Calculated properties

BaZrGeO5 (C2/c), Bi substituting for Ge, 1 in 4 by SCAN+rVV10 (remark: doubtful: it includes the strain energy of another functional's geometry) -> energy of substitution 4.1 eV
K₂BeO₂ (potassium beryllium oxide) (P2₁/c, monoclinic) by DFT-HSE06 -> computed bandgap 4.7 eV
Hf₂Mn₃Ge₄ (hafnium manganese germanide) (Fmmm, orthorhombic) by DFT (LDA) -> net magnetic moment μ 0.5 μB/atom
NbW2MoTe8 (Pmm2), I substituting for Te (next to 1 Nb and 2 W), 1 in 16 by rev-vdW-DF2 -> energy of substitution -0.3 eV
GeLa₂Ru₂Si (P4mm, tetragonal), point defect Ge(Si)[0], 24-atom cell by optB88-vdW -> DOS within ~0.4 eV of EF 0.688 states/eV per atom
PtTe₅ (platinum telluride), film with its surfaces parallel to the (100) planes, about 10 Å thick by DFT-HSE06 -> DOS within ~0.2 eV of EF 0.521 states/eV per atom
Ag₂HgSe₂ (silver mercury selenide) (C2/m, monoclinic), point defect Fᵢ[0], 35-atom cell by DFT (LDA) -> computed largest Eg near the Fermi energy 0.594 eV, computed energy gap between occupied and unoccupied states 0.000 eV
Sr-In-Sn compound SrInSn₄ (Immm, orthorhombic), point defect V(In)[0], 24-atom cell, from the pure elements by DFT-PBEsol -> defect formation energy 0.3 eV
TiNbMo2N4 (P-6m2), (11-20) surface, 7.1 Å film by DFT-HSE06 -> computed bandgap 0.0 eV
V-W compound VW (Imma, orthorhombic), (001) slab, 17.4 Å film by DFT-r2SCAN -> γ_surf 3.2 J/m2
Y3Ni2Zn (P4/mmm), neutral Ni vacancy, 24-atom cell by DFT-r2SCAN -> mean outward displacement of first-shell atoms from the defect site 0.011 Å, largest atomic shift in the host crystal 0.119 Å
Ta-V-Mo compound Ta₃V₂Mo₃ (Immm, orthorhombic), (010) slab, 6.7 Å film by DFT-r2SCAN -> DOS within ~0.2 eV of EF 0.954 states/eV per atom
AlC₂Nb₄Si (P6̄m2, hexagonal) by vdW-DF2 -> DOS within ~0.4 eV of EF 0.403 states/eV per atom
Mn3Sn2 (R-3m) by PBEsol+SOC (remark: not the ground state) -> DOS within ~0.2 eV of EF 1.075 states/eV per atom, largest local magnetic moment (spin contribution) 1.367 μB, maximum absolute site-resolved orbital moment m_orb 0.025 μB [observed: Mn3Sn2 (Pnma): ordered moment 3 μB (powder, for Mn, neutron diffraction at low temperature)]
CNNb₂Ta₂ (P3m1, trigonal), (112̄0) slab, 4.7 Å film by DFT-r2SCAN -> γ_surf 3.1 J/m2
BaPtGa3 (I4mm), (100) surface, 8.9 Å film by DFT-r2SCAN (remark: doubtful) -> DOS within ~0.2 eV of EF 0.489 states/eV per atom
Mg2MnSe3 (Imm2), (100) surface, 4.2 Å film by PET-OMat-S+D3(BJ) (machine-learned potential) (remark: not the ground state) -> γ_surf 0.6 J/m2
α-O₈V₂Zn₃ by DFT-HSE06 -> a-axis lattice constant 6.102 Å, unit-cell parameter b 11.55 Å, lattice constant c 8.256 Å [observed: a = 6.088, b = 11.489, c = 8.28 Å (single crystal, single-crystal X-ray diffraction, on the paper's own axes)]
Zr-Mo compound Zr₅Mo (P4/mmm, tetragonal) by MACE-MPA-0 (machine-learned potential) -> heat of formation 0.0 eV/atom
TiRhP (titanium rhodium phosphide) (F4̄3m, cubic) by DFT-r2SCAN -> B0 185 GPa
Mg-In-Bi compound Mg₁₄InBi (P4/mmm, tetragonal), point defect Mgᵢ[0], 32-atom cell by DFT-PBEsol -> DOS within ~0.4 eV of EF 0.413 states/eV per atom
Ti-Ir-Zn compound TiIrZn₂ (F4̄3m, cubic), (110) slab, 10.8 Å film by optPBE-vdW -> computed bandgap 0.0 eV
HfVS₄ (hafnium vanadium sulfide) (P3̄m1, trigonal), point defect Ga(V), 1 in 6 by r2SCAN+D3(BJ) -> DOS within ~0.4 eV of EF 0.275 states/eV per atom, spin polarisation of the electronic states near the Fermi level 87.51 %, net spin magnetization integrated over the cell 4 μB, largest local magnetic moment (spin contribution) 1.364 μB
MoAs₂ (molybdenum arsenide) (Cmc2₁, orthorhombic), (100) slab, 9.7 Å film by optB88-vdW -> E_vac − EF 4.1 eV
Y-Hf-Zn compound YHfZn₂ (P4/mmm, tetragonal), point defect Hg(Zn), 1 in 16 by r2SCAN+rVV10 -> DOS within ~0.4 eV of EF 0.616 states/eV per atom
W-Co-Pt compound WCoPt₂ (I4/mmm, tetragonal) by DFT-r2SCAN -> a-axis lattice constant 3.800 Å, lattice constant c 7.863 Å
CGeMn₃ (Pm3̄m, cubic), point defect Sn(Ge), 1 in 7 by SevenNet-l3i5 (machine-learned potential) -> energy of substitution 0.0 eV
NbGe₂ (niobium germanide) (P6₄22, hexagonal), point defect W(Nb), 1 in 9 by HSE12 -> DOS within ~0.4 eV of EF 0.250 states/eV per atom
Ca3Zn2Si4 (C2/m), (001) surface, 16.2 Å film by DFT (LDA) (remark: doubtful: it includes the strain energy of another functional's geometry) -> γ_surf 1.3 J/m2
Ta3MoW2Al2 (I4mm) by optB88-vdW -> heat of formation -0.1 eV/atom
Rh-Pd-Bi compound RhPdBi₄ (P4/mmm, tetragonal) by DFT-HSE06 -> computed bandgap 0.0 eV
Na₂PS₄Tl (I4̄2m, tetragonal), (100) slab, 10.6 Å film by DFT-HSE06 -> computed minimum direct energy gap 3.319 eV